Calculated properties

With hybrid DFT (HSE06), we obtain for monoclinic radium actinium silver sulfide (RaAcAgS₃) [C2/m, No. 12] a calculated bandgap energy of 2.23 eV.

With DFT (r2SCAN), we obtain for tetragonal Ba-Mg-Ag-In compound BaMgAg₂In [I4̄m2, No. 119] a calculated bandgap energy of 0.00 eV.

Calculations on Y3Ag2Ga3 [Cmcm] with DFT (r2SCAN) yield a calculated bandgap energy of 0.00 eV.

Calculations on tetragonal Hf-Pt-Zn-In compound HfPt₄Zn₂In [P4/mmm, No. 123] with DFT (r2SCAN) yield a calculated bandgap energy of 0.00 eV.

With hybrid DFT (HSE06), we obtain for Na2UW2O10 [P-1] a calculated bandgap energy of 4.11 eV.

With DFT (r2SCAN), we obtain for V4MoFe3 [Pmmm] a calculated bandgap energy of 0.00 eV.

With DFT (r2SCAN), we obtain for CaHfTiPt2 [I-4m2] a calculated bandgap energy of 0.00 eV.

Calculations on monoclinic Cl₂I₃NNd₄ [C2/m, No. 12] with hybrid DFT (HSE06) (remark: 4f levels left out) yield a calculated bandgap energy of 0.00 eV.

Calculations on orthorhombic strontium calcium manganese oxide (Sr₂Ca₆Mn₈O₂₃) [Pmm2, No. 25] with hybrid DFT (HSE06) yield a calculated bandgap energy of 0.00 eV.

Calculations on tetragonal Mg-Au compound Mg₈Au [I4/mmm, No. 139] with DFT (r2SCAN) yield a calculated bandgap energy of 0.00 eV.

With hybrid DFT (HSE06), we obtain for monoclinic V-Fe-Ir compound VFe₄Ir [C2/m, No. 12] a calculated bandgap energy of 0.00 eV.

With GW (G0W0@r2SCAN), we obtain for perovskite O₃ScTb (remark: 4f levels left out) a calculated bandgap energy of 7.16 eV. When O3ScTb (Pnma) is measured, the band gap is 5.61 eV (film, ellipsometry).

With DFT (r2SCAN), we obtain for Ta2VFe5B2 [P4/mbm] a calculated bandgap energy of 0.00 eV.

With hybrid DFT (HSE06), we obtain for Cd2P2O7 [P-1] a calculated bandgap energy of 4.75 eV.

With hybrid DFT (HSE06), we obtain for orthorhombic yttrium indium telluride (YInTe₂) [Pmmn, No. 59] a calculated bandgap energy of 0.33 eV.

With DFT (r2SCAN), we obtain for orthorhombic Ca-Ag-Zn compound Ca₆AgZn₅ [Cmmm, No. 65] a calculated bandgap energy of 0.00 eV.